Q: What does AM05 give for a neutral fluorine vacancy in Rb2SiH5F in I4mm (36-atom cell)?
A: The theoretical largest Eg near the Fermi energy is 1.889 eV and the theoretical E_gap (HOMO-LUMO) is 0.433 eV.

Q: What does GGA-PBEsol give for Pb substituting for Cu in AgCuCdSiTe4 in I-4 (20% Pb)?
A: The theoretical largest Eg near the Fermi energy is 0.229 eV and the theoretical E_gap (HOMO-LUMO) is 0.000 eV.

Q: What does HSE06 give for Ga2InP3 in Pmn2_1?
A: The theoretical largest Eg near the Fermi energy is 2.059 eV and the theoretical E_gap (HOMO-LUMO) is 2.059 eV.

Q: What does r2SCAN+D3(BJ) give for Ga substituting for In in InTaO4 in Pnc2 (1 in 4)?
A: The theoretical largest Eg near the Fermi energy is 4.097 eV and the theoretical E_gap (HOMO-LUMO) is 4.097 eV.

Q: What does HSE06 give for a neutral lanthanum-on-thallium antisite defect (site 1 of 2) in Tl2ScLaSe4 in P2/m (32-atom cell) (remark: doubtful: the moment doesn't fit the electron count, so bands are partly filled on this k-mesh)?
A: The theoretical largest Eg near the Fermi energy is 1.294 eV, the theoretical E_gap (HOMO-LUMO) is 0.000 eV, the total spin moment per cell is 1 Bohr magnetons and the maximum atom-resolved spin moment is 0.339 Bohr magnetons.

Task: estimate the DD-PBE0+SOC result for oxygen at the sulfur position (site 1 of 2) in Sr2BaS3 in Immm (1 in 15).
Answer: theoretical largest Eg near the Fermi energy 3.812 eV and theoretical E_gap (HOMO-LUMO) 3.812 eV

Q: What does HSE12s give for chlorine at the sulfur position (site 5 of 10) in InZn3AgS5 in P1 (1 in 20)?
A: The theoretical largest Eg near the Fermi energy is 1.521 eV, the theoretical E_gap (HOMO-LUMO) is 0.560 eV, the total spin moment per cell is 1 Bohr magnetons and the maximum atom-resolved spin moment is 0.251 Bohr magnetons.

Q: What does HSE06+D3(BJ) give for Ga3In5Se4S4 in P3m1?
A: The theoretical largest Eg near the Fermi energy is 1.008 eV and the theoretical E_gap (HOMO-LUMO) is 1.008 eV.

Task: estimate the DD-r2SCANH result for Al2Sr3As4 in C2/c.
Answer: theoretical largest Eg near the Fermi energy 2.092 eV and theoretical E_gap (HOMO-LUMO) 2.092 eV

Task: estimate the TASK result for Be substituting for Mg (next to 5 S and 1 Se) in Mg4Pb4S7Se in C2/m (1 in 8).
Answer: theoretical largest Eg near the Fermi energy 1.590 eV and theoretical E_gap (HOMO-LUMO) 1.590 eV

Task: estimate the GGA-PBEsol result for gold at the titanium position in tetragonal TiPbO3 (1 in 8) (remark: doubtful: it relaxed to a cell whose proportions differ from the given one's by over 8%).
Answer: theoretical largest Eg near the Fermi energy 0.556 eV and theoretical E_gap (HOMO-LUMO) 0.000 eV

When MgMoO4 (C2/m) is measured, the optical gap is 4.97 eV (the energy at which the edge's Urbach tails converge, from 100 to 500 K, by optical absorption, on a single crystal).
Q: What does HSE06 give for wolframite-type MgMoO4 in P2/c?
A: The theoretical largest Eg near the Fermi energy is 4.090 eV and the theoretical E_gap (HOMO-LUMO) is 4.090 eV.

Measurements on undoped ZrSiO4 (amorphous) find a band gap of 6.0 eV.
Q: What does GGA-PBEsol give for ruthenium at the zirconium position in reidite (ZrSiO4) in I4_1/a (1 in 4) (remark: doubtful)?
A: The theoretical largest Eg near the Fermi energy is 0.929 eV.

Q: What does DD-RSH-CAM give for rhenium at the zinc position in ZnAg2SiO4 in Pc (1 in 4)?
A: The theoretical largest Eg near the Fermi energy is 2.270 eV, the theoretical E_gap (HOMO-LUMO) is 2.270 eV, the total spin moment per cell is 3 Bohr magnetons and the maximum atom-resolved spin moment is 1.738 Bohr magnetons.

Q: What does GGA-PBEsol give for cadmium at the indium position (site 3 of 4) in AlIn4P4As in Imm2 (1 in 12)?
A: The theoretical largest Eg near the Fermi energy is 0.683 eV and the theoretical E_gap (HOMO-LUMO) is 0.000 eV.

Q: What does HSE06 give for half-Heusler PdZrGe in F-43m?
A: The theoretical largest Eg near the Fermi energy is 0.884 eV and the theoretical E_gap (HOMO-LUMO) is 0.884 eV.

Q: What does CAM-B3LYP give for Mg4Ac8Ni4O23N in P4mm?
A: The theoretical largest Eg near the Fermi energy is 1.997 eV and the maximum atom-resolved spin moment is 0.753 Bohr magnetons.

In experiments on undoped Si3N4 (amorphous), the band gap is 5.0 eV (approximate value).
Task: estimate the HSE06 result for cadmium at the silicon position in beta-Si3N4 (1 in 18).
Answer: theoretical largest Eg near the Fermi energy 4.136 eV, theoretical E_gap (HOMO-LUMO) 0.661 eV, total spin moment per cell 2 Bohr magnetons and maximum atom-resolved spin moment 0.522 Bohr magnetons

Task: estimate the HSE06 result for germanium at the nitrogen position in layered hexagonal MoMgN2 (1 in 16).
Answer: theoretical largest Eg near the Fermi energy 0.341 eV and theoretical E_gap (HOMO-LUMO) 0.000 eV

Q: What does HSE06 give for a neutral selenium vacancy (site 2 of 4) in Hg4CdSSe4 in Imm2 (30-atom cell)?
A: The theoretical largest Eg near the Fermi energy is 1.108 eV and the theoretical E_gap (HOMO-LUMO) is 1.108 eV.

Q: What does GW (G₀W₀@r2SCAN) give for a neutral O vacancy in NaCd2GaO4 in I-42m (40-atom cell)?
A: The theoretical largest Eg near the Fermi energy is 2.652 eV and the theoretical E_gap (HOMO-LUMO) is 2.652 eV.

Task: estimate the r2SCAN+D3(BJ)-ATM result for a neutral native barium interstitial in NbBa3NaO6 in R-3c (44-atom cell).
Answer: theoretical largest Eg near the Fermi energy 3.656 eV and theoretical E_gap (HOMO-LUMO) 0.000 eV

Task: estimate the revPBE0 result for MgBaAsH in P4/nmm.
Answer: theoretical largest Eg near the Fermi energy 2.718 eV and theoretical E_gap (HOMO-LUMO) 2.718 eV

Q: What does HISS give for In3GaAl3N7 in Cm?
A: The theoretical largest Eg near the Fermi energy is 2.884 eV and the theoretical E_gap (HOMO-LUMO) is 2.884 eV.

Task: estimate the HSE06 result for Cu substituting for Zn in PbCd2ZnSe4 in Cm (1 in 4) (remark: doubtful: the k-mesh, or the interpolation on it, may be too coarse).
Answer: theoretical largest Eg near the Fermi energy 0.698 eV

In experiments on GaCuTe2 (I-42d), the band gap is 1.23 eV (chalcopyrite).
Task: estimate the AM05 result for chalcopyrite GaCuTe2 in I-42d.
Answer: theoretical largest Eg near the Fermi energy 0.317 eV and theoretical E_gap (HOMO-LUMO) 0.317 eV

Q: What does HISS give for arsenic at the selenium position (site 4 of 6) in HgCd5Se6 in Cm (1 in 18) (remark: doubtful)?
A: The theoretical largest Eg near the Fermi energy is 0.718 eV.

Q: What does DD-r2SCANH give for a neutral cadmium vacancy (site 3 of 4) in Cd4Mg2SeTe5 in Pmm2 (24-atom cell) (remark: doubtful: the moment doesn't fit the electron count, so bands are partly filled on this k-mesh)?
A: The theoretical largest Eg near the Fermi energy is 1.535 eV, the theoretical E_gap (HOMO-LUMO) is 0.000 eV, the total spin moment per cell is 0.750 Bohr magnetons and the maximum atom-resolved spin moment is 0.246 Bohr magnetons.

Task: estimate the RS-DDH result for Ba3InS4Cl in I4/mcm.
Answer: theoretical largest Eg near the Fermi energy 4.296 eV and theoretical E_gap (HOMO-LUMO) 4.296 eV

In experiments on undoped MgTiO3 (geikielite, R-3), the band gap is 3.7 eV.
Q: What does DD-RSH-CAM give for Ge substituting for Mg in LiNbO3-type MgTiO3 in R3c (1 in 8)?
A: The theoretical largest Eg near the Fermi energy is 3.632 eV and the theoretical E_gap (HOMO-LUMO) is 3.632 eV.

Task: estimate the r2SCAN+rVV10 result for NiRbC2N2Cl in I4/mmm.
Answer: theoretical largest Eg near the Fermi energy 1.682 eV and theoretical E_gap (HOMO-LUMO) 1.682 eV

Task: estimate the DD-r2SCANH result for phosphorus at the nitrogen position in Ca2SrN2 in P-3m1 (1 in 12).
Answer: theoretical largest Eg near the Fermi energy 3.128 eV and theoretical E_gap (HOMO-LUMO) 3.128 eV